Within RPBE, Cs<sub>2</sub>Hg<sub>6</sub>S<sub>7</sub> (space group P4<sub>2</sub>nm, #102) is found to have a ΔE<sub>f</sub> of -0.28 eV/atom.
Within DFT (PBEsol), AgCd<sub>2</sub>GaS<sub>4</sub> (space group Pmn2<sub>1</sub>, #31) is found to have a ΔE<sub>f</sub> of -0.57 eV/atom.
alpha-ThC2 (space group C2/c) was studied in DFT (PBE), where its ΔE<sub>f</sub> equals -0.26 eV/atom. Measurements on it find a formation enthalpy of -117 kJ/mol (α, monoclinic).
Within r2SCAN+rVV10, corrected for spin-orbit coupling, calciotantite (CaTa<sub>4</sub>O<sub>11</sub>) is found to have a ΔE<sub>f</sub> of -3.25 eV/atom.
Within SCAN, alpha-beryllium bromide is found to have a ΔE<sub>f</sub> of -1.15 eV/atom. Measurements on it find a formation enthalpy of -88.4 kcal/mol, or -1.28 eV/atom (298 K).
D022 TaAl3 (space group I4/mmm) was studied in PET-MAD (a learned potential that was trained on r2SCAN), at its own relaxed structure and not DFT's, where its ΔE<sub>f</sub> equals -0.38 eV/atom. In experiments on it, the formation enthalpy is -95.3 kJ/mol, or -0.247 eV/atom (298 K, Knudsen effusion mass spectrometry).
Within SCAN, matlockite-type bismuthyl bromide is found to have a ΔE<sub>f</sub> of -1.10 eV/atom. Experiment gives it a formation enthalpy of -297 kJ/mol.
bismuth copper oxyselenide (space group P4/nmm, #129) was studied in optB86b-vdW, where its ΔE<sub>f</sub> equals -0.72 eV/atom.
B2 zirconium cobalt (space group Pm-3m, #221) was studied in PBE0, where its ΔE<sub>f</sub> equals -0.46 eV/atom. Measurements on it find a formation enthalpy of -71.6 kJ/mol (298 K, direct synthesis calorimetry).
CsSmCdSe<sub>3</sub> (space group Cmcm, #63) was studied in HSE06 hybrid DFT, where its ΔE<sub>f</sub> equals -1.56 eV/atom.
rhombohedral chromium(III) bromide was studied in vdW-DF2, where its ΔE<sub>f</sub> equals -0.87 eV/atom. Experiment gives it a formation enthalpy of -433 kJ/mol (298 K).
titanium silicocarbide (space group P6<sub>3</sub>/mmc, #194) was studied in OFR2, where its ΔE<sub>f</sub> equals -0.95 eV/atom.
zinc-blende GaN (space group F-43m) was studied in revPBE+D3, where its ΔE<sub>f</sub> equals -0.51 eV/atom. Experiment gives GaN (P63mc) a formation enthalpy of -37.7 kcal/mol, or -0.817 eV/atom (standard heat of formation extracted from N2 equilibrium pressure curve, equilibrium N2 pressure).
TlAsS<sub>2</sub> (space group P2<sub>1</sub>/c, #14) was studied in optB88-vdW, where its ΔE<sub>f</sub> equals -0.32 eV/atom.
Within HSEsol, 1:2 ordered perovskite barium magnesium tantalate is found to have a ΔE<sub>f</sub> of -3.22 eV/atom.
FeSO4 (space group Pnma) was studied in r2SCAN+U, where its ΔE<sub>f</sub> equals -1.64 eV/atom. Experimentally, FeSO4 (Cmcm) has a formation enthalpy of -928.85 kJ/mol (298 K).